Computed values

We ran r2SCAN+rVV10 on RuNiGe in P4/nmm and found that its volume is 13.0 Å³ per atom.
We ran AM05 on Li9NS3 in Pm-3m and found that its volume is 12.7 Å³ per atom.
We ran SCAN+rVV10 on Pt2CuIn in I4/mmm and found that its volume is 14.9 Å³ per atom.
We ran MS1 on RbLiCdS2 in P3m1 and found that its volume is 25.1 Å³ per atom.
We ran PBEsol on FrK3Br4 in Cmmm and found that its volume is 39.0 Å³ per atom.
When GaO in Imm2 is calculated with PBEsol, the volume is 15.3 Å³ per atom.
When CsAcSeTe in R3m (uniaxial strain ε = -0.8% along [0001]) is calculated with r2SCAN, the volume is 42.5 Å³ per atom.
When Al2Se5 in I4/m is calculated with r2SCAN, the volume is 25.2 Å³ per atom.
We ran optPBE-vdW on Y2AlAg in Fm-3m and found that its volume is 24.4 Å³ per atom.
We ran r2SCAN+D4 on wurtzite ZnSe and found that its volume is 22.5 Å³ per atom. Measurements on it find a volume of 22.39 Å³/atom (diffraction).
When Li4NF in R-3m is calculated with PET-MAD-S 1.6 (machine-learned potential), the volume is 9.9 Å³ per atom.
When In2PSb in R3m (at 3 GPa) is calculated with MACE-MPA-0 (machine-learned potential), the volume is 29.5 Å³ per atom.
We ran LDA on SnSi4Ge5 in R3m and found that its volume is 21.8 Å³ per atom.
We ran r2SCAN+rVV10+SOC on Li7TaO6 in R3 (-2.4% (0001) biaxial strain) and found that its volume is 8.8 Å³ per atom.
We ran PET-OMat-S (machine-learned potential) on Ni2Ge in P63/mmc and found that its volume is 11.8 Å³ per atom.
When CoPd3 in P4/mmm (+2% (001) biaxial strain) is calculated with PBEsol, the volume is 13.8 Å³ per atom.